{"compound": "Ca5Pt4", "space_group": "C2/m", "system": "+2.25% biaxial strain in the (001) plane", "method": "SevenNet-0 (machine-learned potential)", "energy relative to the unstrained cell [meV/atom]": 4.387, "mean in-plane stress, positive in tension [GPa]": 1.310}
{"compound": "monoclinic LiTaI6", "space_group": "C2/m, No. 12", "method": "PBE0", "computed smallest direct gap [eV]": 2.193}
{"compound": "orthorhombic Ir3Pd", "space_group": "Pmmn, No. 59", "system": "with the lattice vectors of Co3Pd", "method": "HSEsol", "computed band gap [eV]": 0.00}
{"compound": "tetragonal Mn2NiIn3", "space_group": "P4/mmm, No. 123", "method": "SOGGA", "density of states within about 0.2 eV of the Fermi level [states/eV per atom]": 0.651, "spin polarisation near the Fermi level [%]": -12.52, "largest spin moment on one atom [μB]": 3.009}
{"compound": "cubic neon (Ne)", "space_group": "Fm-3m, No. 225", "method": "HSE06+D3", "remark": "doubtful: two programs disagree under rVV10", "density [g/cm³]": 1.856, "mean distance to the nearest neighbour [Å]": 2.945, "lattice constant a [Å]": 4.164, "mean distance from the Ne site to its 12 nearest neighbours [Å]": 2.945, "lab value": "Ne (fcc, Fm-3m): density = 1.51 g/cm³ (4 K)"}
{"compound": "TlIF6", "space_group": "R-3m", "method": "r²SCAN", "mean electron mass [electron masses]": 1.26}
{"compound": "tetragonal YSc2AlC", "space_group": "P4/mmm, No. 123", "method": "GGA-PBEsol", "energy of formation [eV per atom]": -0.55}
{"compound": "Li2EuGeS4", "space_group": "I-42m", "method": "PET-OMat-S (machine-learned potential)", "volume [Å³ per atom]": 20.8}
{"compound": "rhombohedral Cd3BeSe4", "space_group": "R3m, No. 160", "method": "r²SCAN", "mean electron mass [electron masses]": 0.13}
{"compound": "orthorhombic Mg3AlSn4", "space_group": "Pmmm, No. 47", "method": "BEEF-vdW", "volume [Å³ per atom]": 24.0}
{"compound": "hexagonal Cd2WMoN4", "space_group": "P-6m2, No. 187", "method": "MS-B86bl", "volume [Å³ per atom]": 11.6}
{"compound": "C2H6Cd", "space_group": "P21/c", "system": "at 1 GPa", "method": "r2SCAN+D3(BJ)-ATM", "remark": "doubtful", "mean electron mass [electron masses]": 0.77}
{"compound": "tungsten disulfide (WS2)", "system": "2D sheet, under an in-plane biaxial strain of -0.5%", "method": "HSE", "electron affinity [eV]": 3.91}
{"compound": "triclinic TaMo4Se10", "space_group": "P1, No. 1", "system": "at 3 GPa", "method": "TM", "density of states within about 0.4 eV of the Fermi level [states/eV per atom]": 0.318}
{"compound": "wolframite nickel tungstate", "method": "GGA-PBEsol", "volume [Å³ per atom]": 10.4, "lab value": "volume = 10.65 Å³/atom (diffraction)"}
{"compound": "double perovskite strontium aluminum tantalate", "space_group": "Fm-3m, No. 225", "system": "+1.5% equibiaxial strain in (110)", "method": "HSE", "computed band gap [eV]": 4.65}
{"compound": "monoclinic MgCdSe2", "space_group": "C2/m, No. 12", "method": "HSE", "computed smallest direct gap [eV]": 1.345}
{"compound": "monoclinic SrSbO3", "space_group": "C2/m, No. 12", "method": "HSE", "volume [Å³ per atom]": 14.3}
{"compound": "Pt5Ag", "space_group": "P-62m", "method": "EAM (force field)", "bulk modulus [GPa]": 256}
{"compound": "monoclinic C4H6N6O3", "space_group": "C2/c, No. 15", "system": "at 1 GPa", "method": "HSE06+D3", "lattice constant a [Å]": 12.58, "lattice constant b [Å]": 8.764, "lattice constant c [Å]": 6.810, "density [g/cm³]": 1.796, "mean distance to the nearest neighbour [Å]": 1.144, "shortest distance from C to its first shell of neighbours [Å]": 1.289, "lab value": "C4H6N6O3 (C2/c): a = 12.844, b = 8.919, c = 6.988 Å (100 K, X-ray diffraction, on the paper's own axes)"}
{"compound": "rhombohedral TaTi3V6W2", "space_group": "R-3m, No. 166", "system": "R-3m configuration, 12% heteroatomic pairs", "method": "SevenNet-l3i5 (machine-learned potential)", "energy of formation [eV per atom]": -0.04}
{"compound": "hexagonal RbFeI3", "space_group": "P63/mmc, No. 194", "system": "↑↓↑↓ spin order", "method": "DFT-LDA", "net moment [μB per atom]": 0.00}
{"compound": "hexagonal WVS2Se2", "space_group": "P-6m2, No. 187", "method": "r2SCAN+D3(BJ)", "elastic constant C13 [GPa]": 12.30, "elastic constant C33 [GPa]": 50.03, "elastic constant C44 [GPa]": 15.20, "largest spin moment on one atom [μB]": 0.981, "Poisson's ratio (Hill average)": 0.210}
{"compound": "Cd3Hg2S5", "space_group": "Imm2", "system": "-0.75% biaxial strain in the (001) plane", "method": "Stillinger-Weber (force field)", "volume [Å³ per atom]": 24.8}
{"compound": "tetragonal VNi2", "space_group": "I4/mmm, No. 139", "method": "HSE", "remark": "without LO-TO splitting", "top optical phonon [cm⁻¹]": 291}
{"compound": "Ag15P4S16Cl3", "space_group": "I-43d", "system": "+3% biaxial strain in the (110) plane, other dimensions held", "method": "r2SCAN+D3(BJ)", "energy relative to the unstrained cell [meV/atom]": 13.69, "mean in-plane stress, positive in tension [GPa]": 3.227}
{"compound": "trigonal AgNi2InSb", "space_group": "P3m1, No. 156", "method": "GGA-PBEsol", "remark": "without LO-TO splitting", "top optical phonon [cm⁻¹]": 241}
{"compound": "tetragonal MgRh4ZnGa2", "space_group": "I-4m2, No. 119", "method": "GGA-PBEsol", "density of states within about 0.4 eV of the Fermi level [states/eV per atom]": 0.317, "energy relative to the P4/mmm order with 100% unlike pairs [meV/atom]": 7.095}
{"compound": "orthorhombic CsRb3P2Br10", "space_group": "Pmm2, No. 25", "system": "at 0.5 GPa", "method": "HSE", "computed smallest direct gap [eV]": 3.371, "hole mass (harmonic mean over directions) [m_e]": 1.706}
{"compound": "orthorhombic In3AlO6", "space_group": "Cmc21, No. 36", "method": "GGA-PBEsol", "remark": "doubtful", "mean electronic relative permittivity": 4.898, "long-wavelength refractive index (mean over directions)": 2.213}
{"compound": "trigonal Ga4Al4P5As3", "space_group": "P3m1, No. 156", "method": "HSE", "computed smallest direct gap [eV]": 1.841}
{"compound": "tetragonal Hf2Ir2Co2InPb", "space_group": "P-4m2, No. 115", "method": "WC", "net moment [μB per atom]": 0.38}